At the PBE+U level, HgNiC2O6 (R-3) shows a magnetic moment of 0.20 μB per atom.
According to MACE-MPA-0 (machine-learned potential), Mg2Cu2SiGeO8 (Imm2) has a formation enthalpy of -1.98 eV/atom.
According to DFT (PBEsol), orthorhombic Ca2Si (Pnma) (-2% [010] uniaxial strain) (remark: doubtful: the gap is so narrow that the bands may be inverted) has a conduction-band effective mass of 0.18 m_e.
At the GW (G0W0 from PBE) level, zinc blende AlSb (+1.5% equibiaxial strain in (111)) shows a theoretical energy band gap of 1.50 eV. Experiment gives unstrained AlSb (F-43m) a band gap of 1.6 eV.
According to PET-MAD-S 1.6 (machine-learned potential), CaGa5 (F-43m) has a formation enthalpy of -0.15 eV/atom.
According to PBE+D3(BJ), TlGaSSe (P-6m2) (remark: without LO-TO splitting) has a maximum zone-center phonon frequency (no LO-TO splitting) of 305 cm^-1.
At the DFT (PBE) level, FeCoO3 (R-3) shows a formation enthalpy of -1.06 eV/atom.
According to PW91, half-Heusler HfNiSi (under 16 GPa pressure) has a theoretical smallest direct gap of 1.073 eV.
According to PET-OMAD-S (machine-learned potential), CdHgSTe (R3m) (+1.5% biaxial strain in the (0001) plane) has a V/N of 30.1 Å³/atom.
At the PBE+D3 level, LaBi3 (Pm-3m) shows a density of states N(E) averaged over approximately E_F ± 0.2 eV of 0.559 states/eV per atom.
According to MACE-MPA-0 (machine-learned potential), Ba2PbZrO6 (P4/mmm) has a B_0 of 119 GPa.
At the DFT (PBE) level, MgCdZn2O4 (Amm2) (+1.2% equibiaxial strain in (001)) (remark: doubtful) shows a static dielectric constant ε_0 of 9.9.
At the PBEsol+D3(BJ) level, Se (P3121) (+1.5% [0001] uniaxial strain) shows a V/N of 22.1 Å³/atom. Experimentally, unstrained Se (P3121) has a volume of 27.26 Å³/atom (diffraction).
According to HSE06@PBE, a 2D sheet of ordered PbS0.5Se0.5 (in-plane uniaxial ε = +2%, ⊥ shortest lattice translation, other dimensions kept constant) has a theoretical smallest direct gap of 1.959 eV.
According to DFT (PBE), Mg4As2O9 (P-3c1) (-2.4% equibiaxial strain in (0001)) has a strain energy of 14.00 meV per atom and an average in-plane stress (tensile positive) of -9.507 GPa.
According to DFT (PBE), rhombohedral BiFeO3 (-1.5% equibiaxial strain in (0001)) (remark: not the ground state; doubtful) has a density of states N(E) averaged over approximately E_F ± 0.2 eV of 0.624 states/eV per atom.
According to PBE+D3(BJ), CuAlCl4 (P2/m) (+2.4% [100] uniaxial strain) has a strain energy of 0.586 meV per atom and a uniaxial normal stress (compression negative) of 0.515 GPa.
According to DFT (PBEsol), Mg6ZnS7 (R-3m) (+2% uniaxial strain along [0001], other dimensions held) has an average distance from each atom to its closest neighbor of 2.590 Å, a shortest Zn–neighbor distance in the first coordination shell of 2.548 Å and a distance from zinc to the furthest atom in its first coordination sphere of 2.548 Å.
At the DFT (PBE) level, Sr2Ta2O7 (Fd-3m) (on the lattice of Ca2Ta2O7) shows a hole conductivity effective mass (directional harmonic mean) of 1.288 m_e.
At the DFT (PBEsol) level, Pb8S7Se (P2/m) (+1.5% biaxial strain in the (001) plane) shows a V/N of 26.4 Å³/atom.
According to DFT (PBE), MoReS3Se (P3m1) (remark: doubtful: it includes the strain energy of another functional's geometry) has a formation enthalpy of -0.51 eV/atom.
At the PBE+D3(BJ) level, MoCrO5S (Pm) (remark: without LO-TO splitting) shows a maximum zone-center phonon frequency (no LO-TO splitting) of 1008 cm^-1.
According to rev-vdW-DF2, Ti2PtNiSi2 (Pmn21) (-0.75% equibiaxial strain in (010)) has a theoretical energy band gap of 0.00 eV.
At the PET-MAD-S 1.6 (machine-learned potential) level, InAl2Sb3 (Imm2) shows a formation enthalpy of -0.25 eV/atom.